Simulation summary

[r2SCAN meta-GGA] PaBC [I4₁/amd]: shear modulus G = 135.6 GPa, E = 338 GPa
[r²SCANh] rhombohedral perovskite potassium metaniobate: V/N = 13 A^3/atom; vs experiment: KNbO3 (P4mm): volume = 12.98 Å³/atom (diffraction)
[HSE06 hybrid DFT] lanthanum niobium fluoride LaNbF₇ [Pmmn]: computed bandgap = 2.2 eV
[r²SCAN+rVV10] KNi3Te3 [Immm] (remark: the magnetic order is undecided): net spin moment = 0.3 μ_B/atom